Calculated properties

Crystal & Symmetry & Case & Theory & Remark & Result & measured \\
\hline
Li3MgAlTe2Se2 & Pnma & - & r2SCAN+rVV10 & - & volume 24 Å³ per atom & - \\
AuCu$_{6}$Rh & Immm & - & DFT (r2SCAN) & - & volume 13 Å³ per atom & - \\
HO–Si(O)–CH$_{2}$–Si–NH$_{2}$ dimer under +1% strain & - & - & DFT (PBE) & - & strain and crowding energy 0.75 eV per dimer; ionisation energy 4.48 eV & - \\
Hf3B6H & R3 & no spin & DFT (r2SCAN) & - & volume 9 Å³ per atom & - \\
α-SSn & Pnma & - & DFT (r2SCAN) & - & volume 26 Å³ per atom & volume 24.19 Å³/atom (diffraction) \\
LiNdO2 & Pnma & - & DFT (r2SCAN) & - & volume 14 Å³ per atom & - \\
ClLiO$_{3}$ & R$\bar{3}$ & - & hybrid DFT (HSE06) & - & computed least direct gap 6.78 eV & - \\
CrO$_{5}$Ti & Cmc2$_{1}$ & - & r2SCAN+rVV10 & - & computed band gap 2.1 eV & - \\
Al$_{4}$C$_{3}$ & Fd$\bar{3}$m & - & a learned potential, on slabs that it relaxed and DFT didn't & - & mean surface energy of the equilibrium shape, from slabs that a learned potential relaxed and DFT didn't 2.46 J/m²; share of the equilibrium shape on its main form of face, from slabs that a learned potential relaxed and DFT didn't 74 %; flatness of the equilibrium shape, from slabs that a learned potential relaxed and DFT didn't 1; elongation of the equilibrium shape, from slabs that a learned potential relaxed and DFT didn't 1; sphericity of the equilibrium shape, from slabs that a learned potential relaxed and DFT didn't 0.95 & - \\
Hg in 1000 nm of Ga16In20N36, doped to 1e18 cm⁻³ & - & - & drift-diffusion with HSE06 capture coefficients and PBE+U band edges corrected to HSE06 & - & open-circuit voltage 1.08 V & - \\
P$_{2}$SiSr & I$\bar{4}$2d & - & DFT (r2SCAN) & - & magnetic moment 0.0 μB per atom & - \\
(331)-oriented AuCaLi surface & F$\bar{4}$3m & - & DFT (r2SCAN) & - & surface energy 0.6 J/m² & - \\
As$_{2}$NiRh$_{3}$ & P$\bar{4}$m2 & - & DFT (r2SCAN) & - & formation energy -0.4 eV per atom & - \\
WS$_{2}$ with Nb impurities at 10^19.87 cm⁻³, grown at 900 °C under conditions corresponding to 1 on a scale from anion-poor (0) to anion-rich (1) & - & - & HSE06 with charged-cell correction & - & acceptor level 0.177 eV & - \\
wolframite-type O$_{4}$ScTa & - & - & r2SCAN (on a learned potential's structures, which DFT didn't relax again where its forces were small, with any size correction from that potential's own relaxations) & - & migration barrier for interstitial Li in all three directions 2.14 eV & - \\
PdPtZn$_{2}$ & P4/mmm & - & DFT (PBEsol) & - & computed band gap 0.0 eV & - \\
Ba$_{2}$In$_{3}$LuO$_{8}$ & Pmc2$_{1}$ & - & DD-r2SCANH with spin-orbit coupling & - & computed band gap 4.6 eV & - \\
Cl$_{6}$HgPb & C2 & - & r2SCAN+rVV10 & - & volume 28 Å³ per atom & - \\
GeLaLu & P4/nmm & - & r2SCAN+rVV10 & - & density 7.90 g/cm³; cohesive energy 5.04 eV/atom; states at Fermi level 0.648 per eV per atom & - \\
Ba$_{2}$Li$_{2}$P & P6$_{3}$/mmc & - & DFT (r2SCAN) & - & density 2.83 g/cm³; cohesive energy 2.65 eV/atom; states at Fermi level 0.379 per eV per atom & - \\
CCaF$_{4}$Sm$_{2}$ & R$\bar{3}$m & - & DFT (r2SCAN) & - & volume 15 Å³ per atom & - \\
GaSb with Zn impurities at 10^19 cm⁻³, grown at 700 °C under conditions corresponding to 1 on a scale from anion-poor (0) to anion-rich (1) & - & - & HSE (33% exact exchange) defect energies in mass action & in holes, at the solubility limit & log10 of the doping limit per cm³ 20.47 & - \\
(111)-oriented fcc Au surface & - & - & DFT (PBE) & - & surface energy 0.7 J/m² & Au (Fm-3m): mean surface energy 1.41 J/m² (near melting point) \\
BKO$_{4}$Si & P31c & gap: HSE06, wavelength: 193, thickness: 500 & HSE06, changed by as much as spin-orbit coupling changes PBE's & - & computed band gap with spin-orbit coupling 7.30 eV & - \\